Simulation summary

r²SCAN+D4 run on ThBr2Cl2 (C2/m) finished: atomic volume = 34.0 Å³ per atom
optB86b-vdW run on BaSnP (P4/nmm) finished: atomic volume = 31.9 Å³ per atom
r2SCAN run on LaZnPO (P4/nmm) finished: atomic volume = 18.1 Å³ per atom
r²SCAN+rVV10 run on β-mercuric iodate finished: atomic volume = 15.9 Å³ per atom; vs lab value: volume 15.78 Å³/atom (diffraction)
HSE06 run on LaIn3O6 (R3) finished: atomic volume = 13.7 Å³ per atom
r2SCAN run on CsLi4BrCl4 (Amm2) finished: atomic volume = 24.3 Å³ per atom
r2SCAN run on Li6TlSi (P4/mmm) finished: atomic volume = 16.4 Å³ per atom
r2SCAN run on NaHg (Cmcm) finished: atomic volume = 25.1 Å³ per atom; vs lab value: volume 25.26 Å³/atom (diffraction)